monoclinic K2Mg2AsP [P21/m, No. 11], 2 + 2 superlattice / LAK (remark: doubtful) / m_h* (harmonic average over directions): 0.785 m_e
Al2ZnSnN4 [Pm] / WC (remark: doubtful: it includes the strain energy of another functional's geometry) / ΔE_f: -0.69 eV per atom
tetragonal Pb2Zn2BiSbF2 [P4mm, No. 99] / BLYP / ΔE_f: -0.87 eV per atom
MgB2SiN4 [I-42m] / MACE-MPA-0 (machine-learned potential) / volume per atom: 8.2 Å³ per atom
tetragonal In4BiSb3 [I4mm, No. 107], at 2 GPa / vdW-DF-cx / N(E) within ~0.2 eV of E_F: 0.337 states/eV per atom
GaAs, +3% uniaxial strain along [001] / PET-OMat-S (machine-learned potential) / volume per atom: 24.1 Å³ per atom; vs measured: unstrained GaAs (F-43m): volume = 22.59 Å³/atom (diffraction)
orthorhombic B4PAsSb2 [Pmm2, No. 25], at 6 GPa / B1WC / calculated energy gap: 0.99 eV
tetragonal WRh4 [I4/m, No. 87], on the lattice of CrRh4 / r2SCAN (remark: without LO-TO splitting) / highest phonon wavenumber at q = 0 (without LO–TO splitting): 240 1/cm
hexagonal LaInO3 [P63/mmc, No. 194], at 16 GPa / PBEsol (remark: without LO-TO splitting) / highest phonon wavenumber at q = 0 (without LO–TO splitting): 702 1/cm
rhombohedral Sn2O3 [R-3, No. 148], -1.2% biaxial strain in the (0001) plane / HSE06 / calculated energy gap: 3.14 eV
cubic ZrRuCoGa [F-43m, No. 216] / HSE06 / ΔE_f: -0.57 eV per atom
orthorhombic TiV2 [Cmmm, No. 65] / PET-OMat-S (machine-learned potential) (remark: without LO-TO splitting) / highest phonon wavenumber at q = 0 (without LO–TO splitting): 258 1/cm
HfTiTe4 [Imm2] / GAM (remark: doubtful: the cell's symmetry or starting geometry may have kept it from a lower structure) / calculated energy gap: 0.00 eV
rhombohedral Ba2LaNbO6 [R-3, No. 148], +1.6% biaxial strain in the (0001) plane / HISS+SOC / calculated energy gap: 5.26 eV
rhombohedral GeSi3 [R3m, No. 160], +1.6% biaxial strain in the (0001) plane / Tersoff (force field) / volume per atom: 21.1 Å³ per atom
tetragonal Al8NP7 [P-4m2, No. 115] / PBEsol / m_h* (harmonic average over directions): 0.491 m_e / polycrystalline shear modulus in the Voigt-Reuss-Hill approximation: 49.69 GPa / isotropic Young's modulus in the Voigt–Reuss–Hill (VRH) scheme: 126.8 GPa / elastic stiffness c11: 173.2 GPa / elastic stiffness c12: 38.83 GPa
ScVO4 [P2/c], at 6 GPa / HSEsol / calculated energy gap: 3.32 eV; vs measured: ScVO4 (I41/amd) at ambient pressure: optical gap = 3.49 eV (77 K, lowest band of the luminescence excitation spectrum)
Rh2ZnSi [P4/mmm] / PBEsol+DMFT / maximum long-time d-shell magnetic moment in the paramagnetic phase: 0.031 Bohr magnetons / maximum equal-time d-shell moment: 1.116 Bohr magnetons / m*/m_band: 1.079
2H delafossite CuAlO2, -2.4% biaxial strain in the (11-20) plane / r2SCAN+D3(BJ)-ATM / min. optical phonon freq. at Γ (imag. as negative): 59.24 1/cm / mean electronic dielectric constant ε_∞: 5.306 / mean long-wavelength refractive index: 2.303; vs measured: unstrained CuAlO2 (R-3m): electronic permittivity = 5.1 (single crystal, in the basal plane, fit to refractive-index dispersion from interference fringes)
MnReRh4Al6 [I4/mmm] / PET-OMat-S (machine-learned potential) / ΔE_f: -0.78 eV per atom
Ni2GeO4 [Fd-3m], at 12 GPa / PBEsol / min. optical phonon freq. at Γ (imag. as negative): 168.2 1/cm
rhombohedral Sr2STe [R-3m, No. 166] / PET-OMAD-S (machine-learned potential) / elastic stiffness c44: 35.49 GPa / ν_VRH: 0.248 / longitudinal sound speed in the polycrystalline material: 4.237 km s⁻¹ / aggregate shear-wave velocity V_S: 2.454 km s⁻¹ / Θ_D (elastic): 258.1 K
orthorhombic Ba4Li3AgSb4 [Imm2, No. 44] / PBEsol / bulk modulus: 36 GPa
tetragonal RuAl2 [I4/mmm, No. 139], +1.5% uniaxial strain along [001] / HISS / strain energy: 2.181 meV atom⁻¹ / σ_uniaxial (tensile > 0): 3.468 GPa
Rb2CuAgZn2Se4 [C2/m], -1.6% uniaxial strain along [100] / r2SCAN / unit-cell edge length a: 13.73 Å / lattice parameter b: 6.077 Å / c-axis lattice parameter: 6.406 Å / density: 4.903 g/cm³ / mean nearest-neighbour (NN) spacing: 2.630 Å / min. Rb–1NN distance: 3.537 Å
K2TiRuC6 [Fm-3m] / PBEsol+SOC / N(E) within ~0.2 eV of E_F: 0.479 states/eV per atom
CaAgSbO4 [I-4] / vdW-DF-cx (remark: doubtful: it relaxed to a cell whose proportions differ from the given one's by over 8%) / ΔE_f: -1.41 eV per atom
L12 Ag3In, +1.12% shear strain between [001] and [110] / PET-MAD-S 1.6 (machine-learned potential) / strain energy: 0.244 meV atom⁻¹ / stress in shear: 0.364 GPa
tetragonal SrAuGe3 [I4mm, No. 107] / HISS / bulk modulus: 75 GPa
cubic BaSrWAlO6 [F-43m, No. 216] / SG4 / volume per atom: 11.9 Å³ per atom
orthorhombic MoTi3Si4 [Pmm2, No. 25] / HSEsol / calculated energy gap: 0.00 eV
tetragonal Na2CdSnS4 [I-4, No. 82], +3.38% shear strain between [110] and [001] / OFR2 / stress in shear: 0.526 GPa